Calculated properties

[r2SCAN+DMFT at 600 K with a fixed double counting] AsPb2Pd3 [Cmc21]: magnetic-ion share of the DMFT DOS at the gap edge where that share is smaller (0 if gapless or if a wide band sets the gap) = 0.00 %
[hybrid DFT (HSE06)] cerium orthovanadate [C2/m]: calculated minimum vertical gap between the valence and conduction bands = 0.99 eV [experimental value: CeVO4 (I41/amd): band gap = 1.8 eV (powder, diffuse reflectance)]